First-principles data

cubic BAs (F-43m)
functional: r2SCAN0
calculated band-gap energy: 2.62 eV
experimental value: band gap 1.82 eV (cubic (zinc blende), single crystal, 300 K, UV-visible absorption)

Ba₅Sb₂P₂ (#9)
functional: MS-PBEl
ΔE_f: -1.10 eV/atom

ordered BaGa₀.₅Al₀.₅ (#160), +4.5% biaxial strain in the (0001) plane
functional: mBEEF
density of electronic states g(E) within roughly 0.2 eV on either side of the Fermi level: 0.531 states/eV per atom
mean biaxial stress (tension positive): 2.496 GPa

Zn₂InAl₂ (#139)
functional: PBEsol
ρλ figure of merit for c-axis transport: 19.71 10⁻¹⁶ Ω m²